Simulation summary

According to r2SCAN, a (1 0 1)-oriented surface of BaRu₂Si₂ (Fddd, No. 70) has a surface energy σ of 1.33 J m-2.
In the lab, AlN (P63mc) shows a thermal conductivity of 180 W/(m K) (substrate ceramic). According to Boltzmann equation in the hybrid HSE06, aluminum nitride (AlN) (temperature: 300) has an orientationally averaged κph at T = 300 K from the BTE with HSE06 force constants of 333.16 W/m·K, a lattice contribution to the thermal conductivity at 300 K, minimized over direction (Boltzmann equation, HSE06 hybrid functional) of 312.13 W/m·K, a ratio of κL along the most conductive direction to that along the least conductive at 300 K (Boltzmann transport, HSE06) of 1.10, a phonon ⟨Γ/ω⟩ at 300 K (HSE06, BTE) of 0.20 % and an off-diagonal fraction κOD/κL at 300 K from phonon Boltzmann transport at the HSE06 level of 0.00 %.
According to linear response in r2SCAN, ordered W₀.₂₅Mo₀.₇₅Re (C2, No. 5) has an electron-phonon coupling constant of 1.55.
At the r2SCAN+rVV10 level, the (110) surface of Zn7BeTe8 (F-43m) shows a surface energy σ of 0.45 J m-2.
According to r2SCAN+rVV10, Cd₃O₂Se (Cmcm, No. 63) has a mass density of 7.16 g/cm3, a formation energy with respect to competing phases of 231 meV atom⁻¹, a cohesive energy Ec of 2.95 eV atom⁻¹ and a density of states at the Fermi level of 0.03 per eV per atom.
According to r2SCAN, Cu2Te (C2/m) has a shear modulus μ of 16 GPa and a modulus of elasticity in tension of 39 GPa.
According to Boltzmann equation in r2SCAN+U, Rh₂WO₆ (P3̄1m, No. 162) (temperature: 300) has a mean phonon thermal conductivity κph at 300 K calculated using r2SCAN with a Hubbard U correction of 31.3 W/m·K, a smallest principal value of the lattice thermal conductivity tensor at 300 K from the Boltzmann transport equation with r²SCAN+U of 28.02 W/m·K, a ratio of κph along the most conductive direction to that along the least conductive (300 K, Boltzmann equation, r²SCAN+U) of 1.18, a mean fractional linewidth ⟨Γ/ω⟩ at T = 300 K from the r2SCAN+U phonon Boltzmann equation of 0.80 % and a relative contribution of phonon coherences to the lattice thermal conductivity at 300 K (BTE, r2SCAN+U) of 1.00 %.
Measurements on B4C (R-3m) find a thermal conductivity of 28 W/(m K) (ceramic, 303 to 373 K) and a thermal conductivity of 28 W/(m K) (ceramic, 293 K, dense). According to r2SCAN, B4C (Cm) has an aa component of the lattice thermal conductivity tensor at 300 K (BTE with r2SCAN force constants) of 148.56 W/m·K, a b-axis κl at T = 300 K obtained by solving the BTE with the r²SCAN functional of 152.75 W/m·K, a κL,c(300 K) from DFT (r2SCAN) + phonon BTE of 152.26 W/m·K, a Λ50 at 300 K (phonon BTE, r2SCAN) of 393.8 nm, a direction-averaged phonon thermal conductivity of the isotopically pure crystal at 300 K from the Boltzmann transport equation with r2SCAN of 176.29 W/m·K and a proportion of heat-carrying phonon scattering due to four-phonon interactions in an r2SCAN BTE calculation at 300 K of 0.8 %.
At the r2SCAN, quasi-harmonic to first order level, Sr₄Re₆O₁₉ (P3̄m1, No. 164) shows a r²SCAN orientation-averaged coefficient of linear thermal expansion at 300 K of 4.2 ×10⁻⁶ K⁻¹, a r²SCAN mean coefficient of linear thermal expansion (CLTE) between 300 and 1000 K of 5.3 ×10⁻⁶ K⁻¹, a r2SCAN Grüneisen parameter γ at 300 K of 0.83 and a thermal pressure coefficient αK_T at 300 K calculated with r²SCAN of 1.89 MPa/K.
At the r2SCAN level, Sc₂CoIr (Fm3̄m, No. 225) shows an average volume per atom of 16.1 Å^3/atom.
At the r2SCAN level, Sc₈O₇N (Fm3̄m, No. 225) shows a logarithmic average phonon frequency ω_log in r2SCAN of 32.0 meV, a defect-free London length λL of 51 nm, a clean-limit coherence length (r2SCAN) of 129 nm, a r2SCAN superconducting gap anisotropy on the Fermi surface of 54 % and an electron–phonon coupling constant times mean square phonon energy in r2SCAN of 717 meV².
At the HSE06+D3 level, Li₂Ge₂Te₃ (R3̄m, No. 166) shows a theoretical electronic band gap of 1.32 eV.
At the r2SCAN level, Cu₂TiVMo₂O₁₂ (P1, No. 1) shows a theoretical electronic band gap of 0.00 eV.
At the HSE06 level, TiSi₃₉C₄₀ (Pmm2, No. 25) shows a mass density of 3.26 g/cm3 and a formation energy with respect to competing phases of 31 meV atom⁻¹.
As measured, GeO2 (phase not stated) has a density of 4.228 g/cm³ (given as specific gravity). As measured, GeO2 (rutile, P42/mnm) has a band gap of 4.68 eV (10 K, optical absorption). At the HSE06 level, germanium dioxide (GeO₂) (Pbcn, No. 60) shows a theoretical smallest direct gap of 4.07 eV, a mass density of 6.29 g/cm3 and a formation energy with respect to competing phases of 20 meV atom⁻¹.
At the rev-vdW-DF2 level, Y₃C₁₂As₂ (P3̄m1, No. 164) shows an average volume per atom of 12.9 Å^3/atom.